beta-MoSi₂, point defect Mn_{Mo}, 1 in every 9 substituted
functional: r²SCAN
lattice constant a: 4.567 Å
lattice constant c: 6.554 Å
mean distance from the doped site to its 10 nearest neighbours: 2.569 Å
change in volume per atom: -1.096 %

tetragonal Au₆Ag [P4/mmm], point defect Ni_{Au} (12-fold site), 1 in every 24 substituted
functional: r²SCAN
lattice constant a: 4.015 Å
lattice constant c: 8.059 Å
mean distance from the doped site to its 12 nearest neighbours: 2.831 Å
change in volume per atom: -1.323 %

monoclinic ZnWO₄ [P2/c], point defect Sc_{Zn}, doped with 25% scandium
functional: r²SCAN
lattice constant a: 4.712 Å
lattice constant b: 5.697 Å
lattice constant c: 4.971 Å
mean distance from the doped site to its 6 nearest neighbours: 2.108 Å
change in volume per atom: 1.483 %

CsCl-type RuAl, point defect Cd_{Ru}, 1 in every 16 substituted
functional: r²SCAN
lattice constant a: 2.997 Å
mean distance from the doped site to its 8 nearest neighbours: 2.727 Å
change in volume per atom: 1.465 %

monoclinic ZrS₃ [P2₁/m]
functional: r2SCAN+rVV10
lattice constant a: 5.148 Å
lattice constant b: 3.637 Å
lattice constant c: 9.008 Å
observed: a = 5.134, b = 3.636, c = 9.003 Å (powder XRD, on the paper's own axes)

orthorhombic Si₇GeSn₆ [Imm2]
functional: r²SCAN
lattice constant a: 4.185 Å
lattice constant b: 4.205 Å
lattice constant c: 41.74 Å

monoclinic MgAg₈In₂ [C2/m]
functional: r²SCAN
lattice constant a: 15.12 Å
lattice constant b: 4.119 Å
lattice constant c: 6.710 Å
density: 9.246 g/cm³
mean distance to the nearest neighbour: 2.886 Å
β of the conventional cell: 106.3 °

RuCoCu2Al4 [P4mm], Zn substituting for Al (next to 6 Al, 4 Co and 4 Cu), 1 in 16
functional: r²SCAN
lattice constant a: 2.959 Å
lattice constant c: 11.57 Å
mean distance from the doped site to its 14 nearest neighbours: 2.693 Å
change in volume per atom: -0.054 %

MAX-phase Ti₂GaN, point defect Bi_{Ga}, 1 in every 8 substituted
functional: r²SCAN
lattice constant a: 3.012 Å
lattice constant c: 13.38 Å
mean distance from the doped site to its 12 nearest neighbours: 2.931 Å
change in volume per atom: 1.992 %

orthorhombic ZrTaN₃ [Pnma], point defect Ru_{Ta}, 1 in every 8 substituted
functional: r²SCAN
lattice constant a: 5.710 Å
lattice constant b: 3.086 Å
lattice constant c: 12.08 Å
mean distance from the doped site to its 7 nearest neighbours: 2.154 Å
change in volume per atom: -0.765 %

G-phase MnAl₁₂, point defect Ga_{Al}, 1 in every 24 substituted
functional: r²SCAN
lattice constant a: 7.418 Å
mean distance from the doped site to its 11 nearest neighbours: 2.771 Å
change in volume per atom: -0.035 %

rhombohedral RbSbTe₂ [R3m]
functional: GGA-PBEsol
lattice constant a: 4.442 Å
lattice constant c: 25.55 Å
density: 5.277 g/cm³
mean distance to the nearest neighbour: 3.209 Å
shortest distance between two atoms: 3.073 Å

orthorhombic ZnGePAs [I2₁2₁2₁], point defect Si_{P}, 1 in every 8 substituted
functional: r²SCAN
lattice constant a: 5.526 Å
lattice constant b: 5.575 Å
lattice constant c: 11.04 Å
mean distance from the doped site to its 4 nearest neighbours: 2.383 Å
change in volume per atom: 0.411 %

monoclinic ZrSi₂ [C2/c], vanadium replacing Zr, 1 in every 10 substituted
functional: r²SCAN
lattice constant a: 3.665 Å
lattice constant b: 14.71 Å
lattice constant c: 3.648 Å
mean distance from the doped site to its 10 nearest neighbours: 2.716 Å
change in volume per atom: -2.139 %

In2F3 [P-1], Cl substituting for F (site 3 of 3), 1 in 18
functional: GGA-PBEsol
lattice constant a: 4.663 Å
lattice constant b: 5.827 Å
lattice constant c: 7.644 Å
mean distance from the doped site to its 5 nearest neighbours: 2.832 Å
change in volume per atom: 3.133 %

scheelite-type ScVO₄ [I4₁/a], point defect Bi_{Sc}, 1 in every 8 substituted
functional: HSE
lattice constant a: 4.869 Å
lattice constant c: 10.78 Å
mean distance from the doped site to its 8 nearest neighbours: 2.386 Å
change in volume per atom: 2.653 %